- cubic TlCl (Fm-3m, #225): r²SCAN, of the electrons alone, at long wavelengths n 2.012, n_max − n_min 0.000 [observed: TlCl (cubic, Pm-3m): refractive index 2.247 (at 589 nm)]
- RhIr3B (P3m1): DFT (r2SCAN) spin polarization P of the electric current (P < 0 for minority spin) 0.0 %, ħω_p (minimum over directions) 3.85 eV, highest Drude plasma frequency along any direction 7.50 eV, resistivity scaling figure of merit ρ0 × λ 6.8 10⁻¹⁶ Ω m², best-axis resistivity scaling figure of merit ρ0 × λ 5.2 10⁻¹⁶ Ω m², ρλ figure of merit along the least favorable axis 17.5 10⁻¹⁶ Ω m²
- AuAlSe2 (Ibam): r²SCAN+D4 maximum eigenvalue of the hole effective-mass tensor 0.86 mₑ, m*_DOS,h 0.42 mₑ, energy separation to the next band at the valence band maximum 1.88 eV, minimum splitting between the top two valence bands near the VBM 1.76 eV
- trigonal Ba2Be3N3Cl (P321, #150): r²SCAN+rVV10 net magnetic moment μ 0.00 μB/atom
- orthorhombic CuHgSBr (Pmc21, #26): r²SCAN+D4 heat of formation -0.37 eV/atom
- Li2GeO3 (P61): DFT (r2SCAN) (remark: without LO-TO splitting) highest optical phonon frequency at Γ 807 1/cm
- hexagonal BaGaSbO (P63mc, #186): DFT (r2SCAN) conduction-band effective mass 0.11 mₑ
- monoclinic BaSb2S4 (P21, #4): r²SCAN+rVV10 mean atomic volume 28.0 Å^3/atom [observed: BaSb2S4 (P21/c): volume 26.58 Å³/atom (diffraction)]
- BaCa2TiO5 (Immm): DFT (r2SCAN) total (electronic + ionic) dielectric constant 33.6
- MoO3-II (P21/m, #11): r²SCAN+D4 net magnetic moment μ 0.00 μB/atom
- Ba2SnI6 (P31m): r²SCAN+rVV10 G-modulus 11.7 GPa, E 29.8 GPa
- PbTaBrF6 (Cm): r²SCAN with spin-orbit coupling valence-band-edge spin splitting calculated with r²SCAN 141 meV, r2SCAN spin splitting at the conduction band minimum 719 meV, valley splitting at the valence band maximum (r2SCAN) 141 meV
- YScS2 (Fd-3m): isotropic Eliashberg theory in r²SCAN isotropic Eliashberg Tc (r2SCAN) 5.5 K
- rhombohedral ScGaO3 (R3c, #161): DFT (r2SCAN) net magnetic moment μ 0.00 μB/atom
- orthorhombic CsPbF3 (Amm2, #38): r²SCAN+rVV10 density ρ 6.11 g/cm3, cohesive energy per atom 3.98 eV/atom [observed: CsPbF3 (Pm-3m): density 6 g/cm³]
- orthorhombic Ag2Te3 (P21212, #18): hybrid DFT (HSE06) theoretical smallest direct band-gap energy Eg,dir 1.25 eV
- LiInO2 (I41/amd): DFT (r2SCAN) density ρ 5.86 g/cm3, decomposition energy (negative if stable) -44 meV/atom, cohesive energy per atom 4.36 eV/atom
- Cs3V5O14 (P31m): DFT (PBEsol) net magnetic moment μ 0.00 μB/atom
- trigonal Ga2GeTe4 (P-3m1, #164): DFT (r2SCAN) heat of formation -0.25 eV/atom
- Lu2YS4 (C2/m), wavelength: 633, thickness: 10: PBEsol, from the optical spectrum Drude plasma energy ħω_p 3.53 eV
- rhombohedral Sn2P2S6 (R-3, #148): r²SCAN+rVV10 theoretical EP at the smallest direct gap 0.40 eV, theoretical absorption onset offset E_onset − Eg 0.42 eV
- tetragonal Sr2Zn5Si3 (P4mm, #99): DFT (r2SCAN) density ρ 5.10 g/cm3, decomposition energy (negative if stable) 2 meV/atom, cohesive energy per atom 2.85 eV/atom, Fermi-level density of states 0.25 per eV per atom
- rocksalt RbH (Fm-3m, #225): hybrid DFT (HSE06) theoretical E_gap 3.91 eV [observed: optical gap 4.91 eV (at an unstated temperature, by optical transmission)]
- trigonal SnSbTe (P3m1, #156): DFT (r2SCAN) heat of formation -0.16 eV/atom
- monoclinic Ba2PbWO6 (C2/m, #12): hybrid DFT (HSE06) theoretical smallest direct band-gap energy Eg,dir 3.05 eV, density ρ 7.85 g/cm3, decomposition energy (negative if stable) 67 meV/atom
- cubic LuPdPtSn (F-43m, #216): DFT (r2SCAN) theoretical E_gap 0.00 eV
- tetragonal HfTa2Os2 (I4/mmm, #139): DFT (r2SCAN) mean atomic volume 16.8 Å^3/atom
- orthorhombic Rb2AgP (Cmcm, #63): r²SCAN+rVV10 mean atomic volume 30.4 Å^3/atom
- hexagonal ZrOsP (P-62m, #189): DFT (PBEsol) heat of formation -1.01 eV/atom
- Ba2RuH6 (Fm-3m): r²SCAN+rVV10 heat of formation -0.68 eV/atom
- LiBrO3·H2O (P1), wavelength: 532: at 532 nm, r²SCAN carried to HSE06's gap by Miller's rule maximum phase-matched d_eff at 532 nm 3.61 pm/V, nonlinear optical figure of merit d²/n³ for phase matching at 532 nm 3.068 pm²/V², d_powder(532 nm) 4.21 pm/V, maximum SHG coefficient d for parallel pump and harmonic polarizations at 532 nm 9.45 pm/V
- antiperovskite Ca3SnO (Pm-3m): hybrid DFT (HSE06) mean atomic volume 22.5 Å^3/atom [observed: volume 22.59 Å³/atom (diffraction)]